First-principles data

Within r²SCAN, LiBaH3 (space group Pm-3m) is found to have a mean energy of the longitudinal polar phonons of 117 meV.
Within a learned potential, harmonic, on a structure that the potential relaxed and DFT didn't, Ta3BTe3 (space group P63/m) (element: Te) is found to have a lowest optical phonon at Γ (negative if imaginary) by a learned potential of 54 cm⁻¹, a highest phonon at Γ without the LO shift by a learned potential of 577 cm⁻¹, a lowest phonon among the waves that double the cell (negative if imaginary) by a learned potential of 29 cm⁻¹, a most imaginary phonon (negative, or 0 if there is none) by a learned potential of 0 cm⁻¹, a top of the phonon spectrum by a learned potential of 612 cm⁻¹ and a mean phonon frequency by a learned potential of 177 cm⁻¹.
Bi12PbO20 sillenite was studied in an optimally tuned hybrid with spin-orbit coupling, where its calculated band gap equals 3.08 eV.
Within PET-MAD, harmonic (on a structure that the potential relaxed and DFT didn't), AgTeS (space group No. 198) is found to have a lowest optical phonon at Γ (negative if imaginary) by a learned potential of 47 cm⁻¹, a highest phonon at Γ without the LO shift by a learned potential of 351 cm⁻¹, a lowest phonon among the waves that double the cell (negative if imaginary) by a learned potential of 34 cm⁻¹, a most imaginary phonon (negative, or 0 if there is none) by a learned potential of 0 cm⁻¹, a top of the phonon spectrum by a learned potential of 351 cm⁻¹ and a mean phonon frequency by a learned potential of 131 cm⁻¹.
AuCsSe3 (space group No. 15) was studied in r2SCAN+rVV10, where its volume equals 31.0 Å³ per atom. Measurements on it find a volume of 31.67 Å³/atom (diffraction).
SnHgLi2Te4 (space group No. 82) was studied in DD-RSH-CAM with spin-orbit coupling, where its calculated excess of the least direct gap over the band gap by DD-RSH-CAM equals 0.00 eV.
Within PBE0, Cr2Li9F15 (space group No. 8) is found to have a volume of 9.7 Å³ per atom.
Within r²SCAN, ZrHSe (space group No. 166) is found to have a density of 5.42 g/cm³, an energy above competing phases of 23 meV/atom, a cohesive energy of 4.64 eV/atom and a states at Fermi level of 0.16 per eV per atom.
Lu6B4O22C4 (space group No. 14) (compare: mixture) was studied in RPBE against the same mixture, where its energy in RPBE above the mixture of its competing phases equals 15 meV per atom.
Within GGA-PBEsol, NaNbO2(OH)2 (space group Pc) is found to have a density of 3.70 g/cm³.
Hg3AgTe3I (space group No. 38) was studied in r²SCAN, where its net moment equals 0.00 μB per atom.
Within r²SCAN, In2Li3 (space group No. 166) is found to have a volume of 18.9 Å³ per atom. In the lab, it shows a volume of 19.18 Å³/atom (diffraction).
Within r²SCAN, CdTa2Mg6C (space group No. 164) is found to have an energy of formation of -0.14 eV per atom.
Within r2SCAN+rVV10, CrAlTe2 (space group No. 122) is found to have a volume of 29.8 Å³ per atom.
Within evGW0 from PBE, α-TeO2 (space group P41212) is found to have a least direct gap by evGW0 of 4.58 eV. Measurements on it find a smallest direct gap of 3.79 eV (alpha-TeO2 (paratellurite), powder, diffuse reflectance spectroscopy).
Lu2PS (space group No. 166) was studied in GGA-PBEsol, where its phonon-limited resistivity at 300 K along the best direction equals 13.08 μΩ cm, its ratio of the highest to the lowest resistivity by direction equals 1.04, its phonon-limited resistivity at 77 K by Ziman's formula equals 2.08 μΩ cm, its rise of the phonon-limited resistivity with temperature at 300 K equals 0.369 % per K, its Drude lifetime of the electrons at 300 K equals 11.6 fs and its plasma energy in PBEsol equals 5.63 eV.